Computed values

Formula  Symmetry  Method  Computed band gap [eV]  measured
Lu2CN2Br4  C2/m  hybrid DFT (HSE06)  4.34  -
Si(OH)F3  C2221  hybrid DFT (HSE06)  8.90  -
NaGa2AlF6  Fm-3m  hybrid DFT (HSE06)  5.14  -
Ti5ON4  I4/mmm  DFT (r2SCAN)  0.00  -
AgLaBaBr6  P-6  hybrid DFT (HSE06)  4.42  -
BaTi2O5  C2/m  hybrid DFT (HSE06)  3.38  BaTi2O5 (C2): band gap = 3.4 eV (single crystal, optical absorption edge)
Heusler Pd2LiGe  -  DFT (r2SCAN)  0.00  band gap = 0 eV (a metal, no gap)
Na2KBP2  C2/m  r2SCANh  2.71  -
InRb2SbO3  R3m  HSE06 with spin-orbit coupling  1.77  -
ZrCdTl2S4  C2/c  hybrid DFT (HSE06)  1.37  -
ScCuO2  R-3m  hybrid DFT (HSE06)  2.81  optical gap = 3.88 eV (3-layer polytype, powder, UV-vis absorption spectra)
MgYbS2  R-3m  DFT (r2SCAN)  0.00  -
CaAuSb  F-43m  hybrid DFT (HSE06)  0.00  -
3R-Lu2CCl2  -  r2SCAN+D4  1.20  -
Sn2Cs2O3  R-3m  hybrid DFT (HSE06)  1.69  -
MnPS3  C2/m  hybrid DFT (HSE06)  2.94  band gap = 3.0 eV (monoclinic)